Calculated properties

crystal, space group, case, theory, calculated band gap Eg [eV], experiment
La2MoO6, I-42m, at 12 GPa, DFT (r2SCAN), 3.8, "La2MoO6 (I-42m) at ambient pressure: band gap 3.65 eV (powder, absorption edge from reflection spectrum)"